| crystal | symmetry | system | experiment | functional | remark | computed bandgap energy [eV] |
|---|---|---|---|---|---|---|
| AgTlO2 (11-20) surface | R-3m | 6.9 Å film | - | r2SCAN meta-GGA | - | 0.29 |
| Cs2VF4 (100) surface | I4/mmm | 6.3 Å film | - | HSE06 hybrid DFT | not the ground state | 1.58 |
| La2AgAuSi2 | C2/m | - | - | HISS | - | 0.00 |
| Cd5Se4Te | I-4 | - | CdSe0.8Te0.2 (alloy, P63mc): band gap 1.56 eV (film, optical absorption) | HSE06 hybrid DFT | - | 1.43 |